α-BeO | DFT (PBE) | calculated direct gap Eg,dir 7.643 eV [experiment: band gap 10.4 eV]
Ga2AlSb3 in P3m1 | GW (G0W0 from PBE) | calculated direct gap Eg,dir 0.854 eV
RbI (rubidium iodide) in Fm-3m, on the lattice of KI | DFT-LDA | calculated direct gap Eg,dir 4.065 eV [experiment: unstrained RbI (NaCl structure, Fm-3m): band gap 6.3 eV]
LuVS4 (lutetium vanadium sulfide) in I4_1/amd | DFT (r2SCAN) | calculated direct gap Eg,dir 0.929 eV
TiSi3C4 in P-4m2, +2% biaxial strain in the (001) plane, other dimensions held | DFT-LDA | calculated direct gap Eg,dir 1.341 eV
cubic BAs in F-43m, +2.4% biaxial strain in the (001) plane, other dimensions held | PBE0@PBE | calculated direct gap Eg,dir 4.410 eV [experiment: unstrained BAs (zinc blende, F-43m): smallest direct gap 4.12 eV (300 K, spectroscopic ellipsometry)]
AlBN2 in Pm | HSE06@PBE | calculated direct gap Eg,dir 4.464 eV
B1 MgTe | HSE06@PBE | calculated direct gap Eg,dir 3.123 eV [experiment: MgTe (F-43m): band gap 3.6 eV]
matlockite-type BaFCl in P4/nmm | optB88-vdW | calculated direct gap Eg,dir 5.388 eV
fluorite-type SrCl2 in Fm-3m, at 0.5 GPa | DFT (PBEsol) | calculated direct gap Eg,dir 5.330 eV [experiment: SrCl2 (Fm-3m) at ambient pressure: band gap 7.5 eV (Cl K and L2)]
InGaN2 in R-3m | PBE+D3 | calculated direct gap Eg,dir 0.607 eV [experiment: In0.5Ga0.5N (alloy, wurtzite, P63mc): band gap 1.75 eV (film, 295 K, optical absorption)]
Li3Sb in Fm-3m, at 4.5 GPa | PBE0@PBE | calculated direct gap Eg,dir 4.202 eV [experiment: Li3Sb (Fm-3m): smallest direct gap 3.1 eV (film, optical)]
zinc-blende ZnSe, +2% uniaxial strain along [111], other dimensions held | HSE06@PBE | calculated direct gap Eg,dir 2.245 eV [experiment: unstrained ZnSe (sphalerite, F-43m): band gap 2.58 eV (at Γ)]
Na2Te (sodium telluride) in Fm-3m | HSE06@PBE | calculated direct gap Eg,dir 2.822 eV
wurtzite ZnS in P63mc | DFT (PBEsol) | calculated direct gap Eg,dir 2.149 eV [experiment: band gap 3.91 eV (2H, 2 K, gap at Gamma)]
MgGeN2 in I-42d | HSE06@PBE | calculated direct gap Eg,dir 3.908 eV [experiment: MgGeN2 (Pna21): band gap 4.28 eV (film, optical transmittance)]
Sc2InAlN4 (scandium indium aluminum nitride) in Cmmm | DFT (r2SCAN) | calculated direct gap Eg,dir 1.335 eV
zinc-blende GaP, +1.6% biaxial strain in the (001) plane | HSE06@PBE | calculated direct gap Eg,dir 2.497 eV [experiment: unstrained GaP (zincblende, F-43m): smallest direct gap 2.8 eV (Γ15v to Γ1c)]
RbLiO (rubidium lithium oxide) in P4/nmm | GW (G0W0 from PBE) | calculated direct gap Eg,dir 2.163 eV
stishovite (SiO2) in P4_2/mnm, at 7.5 GPa | TASK | calculated direct gap Eg,dir 8.184 eV [experiment: SiO2 (P42/mnm) at ambient pressure: optical gap 8.75 eV (single crystal, 290 K, optical absorption threshold)]
rhombohedral Al4C3, +1.5% uniaxial strain along [0001] | hybrid DFT (HSE06) | calculated direct gap Eg,dir 2.918 eV
rock-salt CaO in Fm-3m, at 15 GPa | PBE0 | calculated direct gap Eg,dir 6.798 eV [experiment: CaO (NaCl type, Fm-3m) at ambient pressure: smallest direct gap 6.88 eV (single crystal, 2 K, direct gap at X point)]
KBr (potassium bromide) in Fm-3m, on the lattice of RbBr | GW (G0W0 from PBE) | calculated direct gap Eg,dir 6.823 eV [experiment: unstrained KBr (Fm-3m): band gap 7.4 eV]
half-Heusler NiTiSi, -1.2% uniaxial strain along [001] | hybrid DFT (HSE06) | calculated direct gap Eg,dir 1.733 eV
3C-SiC in F-43m, +2% uniaxial strain along [110], other dimensions held | rSCAN | calculated direct gap Eg,dir 4.862 eV [experiment: unstrained SiC (3C, F-43m): smallest direct gap 6.0 eV (298 K)]
sulvanite-type VCu3Se4 | hybrid DFT (HSE06) | calculated direct gap Eg,dir 2.144 eV
ScInYN3 in P3m1 | hybrid DFT (HSE06) | calculated direct gap Eg,dir 3.186 eV
zinc-blende AlAs in F-43m, +0.8% biaxial strain in the (111) plane | GW (G0W0 from PBE) | calculated direct gap Eg,dir 2.759 eV [experiment: unstrained AlAs (zincblende, F-43m): smallest direct gap 3.0 eV]
vacancy-ordered double perovskite Cs2TeI6, at 1.5 GPa | HSEsol | calculated direct gap Eg,dir 2.112 eV
Al4AsBi3 in P-4m2, on the lattice of Al4AsSb3 | DFT (PBEsol) | calculated direct gap Eg,dir 0.192 eV
antifluorite K2S | mBJ | calculated direct gap Eg,dir 5.124 eV
B1 SrO, at 6 GPa | DFT-LDA | calculated direct gap Eg,dir 3.071 eV [experiment: SrO (NaCl type, Fm-3m) at ambient pressure: smallest direct gap 5.79 eV (single crystal, 2 K, direct gap at X point)]